AlB2-type vanadium diboride (#191), -3% biaxial strain in the (0001) plane by DFT-PBEsol → atomic volume 7.3 Å³/atom; vs measured: unstrained VB2 (P6/mmm): volume = 7.82 Å³/atom (diffraction)
Cu₃CdS₄ (#156) by DFT-PBEsol → atomic volume 18.7 Å³/atom
Li8GeO6 (P63cm), -0.5% uniaxial strain along [1-100] by DFT-PBEsol → atomic volume 9.3 Å³/atom; vs measured: unstrained Li8GeO6 (P63cm): volume = 9.37 Å³/atom (diffraction)
Y₂LuScO₆ (#121) by SevenNet-l3i5+D3(BJ) (machine-learned potential) → atomic volume 14.1 Å³/atom
GaInBi₂O₆ (#187) by MACE-MPA-0 (machine-learned potential) → atomic volume 14.7 Å³/atom
TiCu₂SrSe₄ (#40) by DFT-PBE → atomic volume 24.6 Å³/atom
Mo₇WN₈ (#187), -3% uniaxial strain along [1-100] by DFT-PBEsol → atomic volume 9.7 Å³/atom
cubic lead hafnate (#221), started as Pmmm by DFT-PBE → atomic volume 14.3 Å³/atom; vs measured: PbHfO3 (Pbam): volume = 14.10 Å³/atom (100 K, diffraction)
antiperovskite SnSc₃C by DFT-r2SCAN → atomic volume 18.6 Å³/atom
GaB₅P₆ (#8), +0.75% biaxial strain in the (001) plane by GFN1-xTB (tight binding) → atomic volume 13.8 Å³/atom
InGa4P5 (R3m), at 1 GPa by SCAN → atomic volume 21.0 Å³/atom
indium monosulfide (#140) by PET-OMat-S (machine-learned potential) → atomic volume 26.3 Å³/atom; vs measured: InS (Pnnm): volume = 23.29 Å³/atom (diffraction)